First-principles data

B8N7P (Pm), -1.6% uniaxial strain along [010] by PBEsol → density of electronic states g(E) within roughly 0.4 eV on either side of the Fermi level 0.016 states/eV per atom, strain-induced change in total energy 4.028 meV atom⁻¹, applied uniaxial stress (σ > 0 for tension) -12.01 GPa
triclinic Se7Te5 (P1), +1% (001) biaxial strain by PBEsol → a 5.562 Å, lattice constant b 8.286 Å, cell parameter along the c axis 8.226 Å, calculated density 6.034 g/cc, average nearest-neighbor distance 2.564 Å, shortest center-to-vertex distance in the Se coordination polyhedron 2.473 Å
orthorhombic Mn-Fe-Co compound MnFe2Co2 (Fmmm), +2.25% (001) biaxial strain by PBEsol → mean atomic volume 11 A^3/atom
rhombohedral lithium tantalum niobium oxide Li2TaNbO6 (R3) by PBE → a 5.189 Å, cell parameter along the c axis 13.96 Å, calculated density 5.873 g/cc, average nearest-neighbor distance 1.940 Å, shortest center-to-vertex distance in the O coordination polyhedron 1.901 Å, longest O bond length in the first coordination shell 2.310 Å
MgC2 (I4/mmm) by HSE06@PBE → calculated smallest valence-to-conduction band gap at the same k-point 4.766 eV
rhombohedral lutetium titanium oxide Lu4Ti3O12 (R-3) by SevenNet-l3i5 (machine-learned potential) → second-order elastic constant C44 101.3 GPa
rhombohedral aluminum cadmium indium oxide AlCdInO4 (R3m) by r2SCAN0 → calculated smallest valence-to-conduction band gap at the same k-point 3.699 eV
rhombohedral barium calcium titanium oxide BaCaTi2O6 (R3m) by r2SCAN0 → calculated smallest valence-to-conduction band gap at the same k-point 4.834 eV
tetragonal lithium copper oxide Li3CuO3 (P42/mnm), +3% (001) biaxial strain by PET-OMat-S+D3(BJ) (machine-learned potential) → mean atomic volume 10 A^3/atom
monoclinic Co-Ag-Cu compound Co9Ag2Cu (Pm), +4.5% [100]/[010] shear strain by PBEsol → average nearest-neighbor distance 2.405 Å, shortest center-to-vertex distance in the Cu coordination polyhedron 2.425 Å, longest Cu bond length in the first coordination shell 2.814 Å
monoclinic Pb3Se2SnTe2 (C2/m) by MACE-MPA-0 (machine-learned potential) (remark: without LO-TO splitting) → maximum zone-center phonon frequency (no LO-TO splitting) 120 cm⁻¹
MgPbO2 (P4mm) by LDA (remark: doubtful) → hole effective mass mh* harmonically averaged over directions 1.207 m_0
Co5Pd3 (Pm), -0.5% biaxial strain in the (100) plane by PBEsol → a 4.522 Å, lattice constant b 2.588 Å, cell parameter along the c axis 8.259 Å, calculated density 10.55 g/cc, average nearest-neighbor distance 2.458 Å, shortest center-to-vertex distance in the Pd coordination polyhedron 2.516 Å
orthorhombic Mn-Fe-Co compound Mn2FeCo (Pmm2), uniaxial [001] strain of +1% by MEAM (force field) → mean atomic volume 12 A^3/atom
monoclinic As4In5P (Cm), -3% (001) biaxial strain by PBEsol → strain-induced change in total energy 14.98 meV atom⁻¹, average in-plane normal stress (+ tensile, − compressive) -2.953 GPa
cubic Li-Ag compound LiAg2 (Fd-3m) by PBE → lowest zone-centre optic mode frequency (negative when imaginary) 20.68 cm⁻¹
monoclinic indium gallium oxide InGaO3 (Cm) by PET-OMat-S (machine-learned potential) → mean atomic volume 13 A^3/atom; vs lab value: InGaO3 (P63/mmc): volume 11.42 Å³/atom (diffraction)
monoclinic yttrium scandium titanium oxide YScTi2O7 (C2), uniaxial [100] strain of +1% by PBEsol → a 6.577 Å, lattice constant b 9.029 Å, cell parameter along the c axis 5.167 Å, calculated density 3.755 g/cc, average nearest-neighbor distance 1.887 Å, shortest center-to-vertex distance in the Sc coordination polyhedron 2.078 Å
orthorhombic Fe-Co-Pd compound Fe6CoPd (Amm2), with the lattice vectors of Fe6CoNi by PBE → density of electronic states g(E) within roughly 0.2 eV on either side of the Fermi level 0.906 states/eV per atom, spin polarization near the Fermi level -33.91 %, maximum atom-resolved spin moment 2.607 μ_B
hcp osmium, (11-20) plane strained biaxially by +3%, remaining dimensions unchanged by LDA → density of electronic states g(E) within roughly 0.2 eV on either side of the Fermi level 0.646 states/eV per atom, average Fermi velocity 7.513 10⁵ m/s, strain-induced change in total energy 79.21 meV atom⁻¹, average in-plane normal stress (+ tensile, − compressive) 28.37 GPa
K3Cl2I (P-6m2) by MACE-MPA-0+D3(BJ) (machine-learned potential) → lowest zone-centre optic mode frequency (negative when imaginary) 55.23 cm⁻¹
trigonal mercury zinc sulfide HgZnS2 (P3m1), -1.2% (0001) biaxial strain by PBEsol (remark: without LO-TO splitting) → maximum zone-center phonon frequency (no LO-TO splitting) 330 cm⁻¹
orthorhombic niobium molybdenum oxide NbMoO4 (Cmmm) by PBE → calculated density 6.046 g/cc, average nearest-neighbor distance 2.009 Å, a 6.993 Å, lattice constant b 7.031 Å, cell parameter along the c axis 2.825 Å, average Nb-site bond length (6 nearest neighbors) 2.054 Å
cubic CGe3Si4 (P-43m), +3% (001) biaxial strain by r2SCAN+rVV10 → density of states at the Fermi level 0.046 states/eV per atom, strain-induced change in total energy 18.70 meV atom⁻¹, average in-plane normal stress (+ tensile, − compressive) 5.340 GPa
GeSi2C2Sn (Imm2) by PET-OMAD-S (machine-learned potential) → mean atomic volume 15 A^3/atom
rhombohedral cobalt nickel silicide CoNi4Si10 (R-3m) by r2SCAN+rVV10 → mean atomic volume 13 A^3/atom
fcc rhodium by PBE → bulk modulus B 253 GPa; vs lab value: bulk modulus 270.4 GPa (298 K, isothermal)
monoclinic N4O4SbTa3 (Cm) by CHGNet 0.3.0 (machine-learned potential) → Voigt–Reuss–Hill shear modulus 46.16 GPa, VRH Young's modulus 127.3 GPa, ν (Hill average) 0.379, polycrystalline longitudinal sound velocity 5.513 km/s, transverse elastic wave velocity in the polycrystal 2.433 km/s, elastic Debye temperature θD 339.9 K
tetragonal Ti-Ir-Cu compound Ti2IrCu (P4/mmm) by PET-OMat-S (machine-learned potential) → mean atomic volume 15 A^3/atom
monoclinic HfZrO4 (HZO) (P21/c) by HSE06@PBE → calculated smallest valence-to-conduction band gap at the same k-point 5.612 eV
monoclinic magnesium cadmium zinc oxide MgCdZn2O4 (Pm) by SevenNet-l3i5 (machine-learned potential) → Voigt–Reuss–Hill shear modulus 33.93 GPa, VRH Young's modulus 92.60 GPa, ν (Hill average) 0.365, polycrystalline longitudinal sound velocity 5.578 km/s, transverse elastic wave velocity in the polycrystal 2.574 km/s, elastic Debye temperature θD 363.1 K
orthorhombic Ge9Si (Imm2) by r²SCAN (remark: doubtful) → average electron effective mass 0.13 m_0